Calculated properties

With PBE, we obtain for Sc5AlN6 (space group R3) a theoretical smallest direct gap of 1.814 eV.
Calculations on Cd₃S₂Te (space group P3m1) (ε_biax = -3% in the (0001) plane, all other strains zero) with Stillinger-Weber (force field) yield an energy relative to the unstrained cell of 21.87 meV/atom and a mean in-plane stress, positive in tension of -4.682 GPa.
Calculations on NbMoN₂ (space group Pmm2) (with the lattice vectors of WMoN₂) with PBEsol yield a mean distance to the nearest neighbour of 2.173 Å and a mean distance from the Nb site to its 6 nearest neighbours of 2.181 Å.
With r²SCAN, we obtain for Zr5Ge3 (space group P63/mcm) (+3% uniaxial strain along [0001]) a density of states within about 0.4 eV of the Fermi level of 0.501 states/eV per atom.
With PBE, we obtain for ordered Sn₀.₅Ge₀.₅ (space group F-43m) a shear modulus (Hill average) of 29.18 GPa, a Young's modulus (Hill average) of 71.79 GPa, an elastic constant C11 of 73.05 GPa, an elastic constant C12 of 29.98 GPa and an elastic constant C44 of 35.77 GPa.
With PBE, we obtain for W₃GeSi₅ (space group Cm) a formation energy of -0.25 eV/atom.
With PET-MAD-S 1.6 (machine-learned potential), we obtain for Ge₄WZrO₈ (space group P2/m) a bulk modulus of 56 GPa.
Calculations on Ga3Al3P5As (space group P3m1) (+1% biaxial strain in the (0001) plane) with RPBE yield a theoretical band gap of 1.23 eV.
With HSE06, we obtain for Sc₃InO₆ (space group R3) a theoretical band gap of 5.42 eV.
Calculations on AlN (aluminum nitride) (+2% [11-20] uniaxial strain) with PBEsol yield a lowest optical phonon at the zone centre (negative if imaginary) of 235.2 cm⁻¹, a mean electronic relative permittivity of 4.585 and a long-wavelength refractive index (mean over directions) of 2.141. Experiment gives unstrained AlN (P63mc) an electronic permittivity of 4.6 and a refractive index of 2.1.
Calculations on TaCrN₂ (space group Imm2) with MACE-MPA-0 (machine-learned potential) (remark: without LO-TO splitting) yield a highest zone-center phonon frequency of 493 cm-1.
Calculations on ordered Ga₀.₅Al₀.₅N (space group P3m1) (+2% equibiaxial strain in (0001)) with PBE yield an energy relative to the unstrained cell of 11.37 meV/atom and a mean in-plane stress, positive in tension of 7.842 GPa.
With revPBE, we obtain for Mo₆CaS₈ (space group R-3) (+0.8% [0001] uniaxial strain) a theoretical band gap of 0.00 eV. As measured, unstrained Mo6CaS8 (Chevrel phase, R-3) has a band gap of 0 eV (a metal, no gap).
With PBEsol, we obtain for ordered PtSi₀.₂₅Ge₀.₇₅ (space group Pm) (+2% equibiaxial strain in (001)) a volume of 16.2 Å³/atom.
With PBEsol, we obtain for ordered Ge₀.₃₇₅Si₀.₆₂₅ (space group Amm2) a volume of 20.9 Å³/atom.
Calculations on MgGeN2 (space group R-3m) (+2% biaxial strain in the (0001) plane, other dimensions held) with PBEsol yield a mean distance to the nearest neighbour of 2.106 Å, a shortest distance from N to its first shell of neighbours of 2.067 Å and a longest distance from N to its first shell of neighbours of 2.226 Å.
Calculations on La₃ScAl₂O₉ (space group P4/mmm) with PBE yield a density of 6.128 g/cm³, a mean distance to the nearest neighbour of 2.077 Å, a lattice constant a of 3.928 Å, a lattice constant c of 11.59 Å and a mean distance from the Sc site to its 6 nearest neighbours of 2.006 Å.
Calculations on Mn₂Ni₄CdSi (space group R-3m) with PBEsol yield a density of states within about 0.2 eV of the Fermi level of 0.629 states/eV per atom, a spin polarisation near the Fermi level of -17.77 % and a largest spin moment on one atom of 3.206 μB.
Calculations on CsLuScCAs (space group P4₂mc) with PBE (remark: doubtful: it includes the strain energy of another functional's geometry) yield an energy relative to the P4mm order of -0.059 meV/atom.
With rev-vdW-DF2, we obtain for InAl₅N₆ (space group P3m1) a volume of 11.4 Å³/atom.
With PBE, we obtain for Y₂GeHfO₇ (space group Cm) a mean distance from the Hf site to its 4 nearest neighbours of 1.976 Å.
Calculations on willemite-II silicon nitride (-4.5% equibiaxial strain in (110)) with PBEsol yield a volume of 9.0 Å³/atom. Experiment gives unstrained Si3N4 (P63/m) a volume of 10.39 Å³/atom (150 K, diffraction).
With LDA, we obtain for Pt4PdNi3Si8 (space group Pm) (-0.8% biaxial strain in the (001) plane) a density of states within about 0.4 eV of the Fermi level of 0.259 states/eV per atom, an energy relative to the unstrained cell of 1.717 meV/atom and a mean in-plane stress, positive in tension of -2.419 GPa.
With LDA, we obtain for tetragonal BaTiO3 (space group P4mm) (-1.5% biaxial strain in the (100) plane) a volume of 12.0 Å³/atom. Experiment gives unstrained BaTiO3 (P4mm) a volume of 12.86 Å³/atom (diffraction).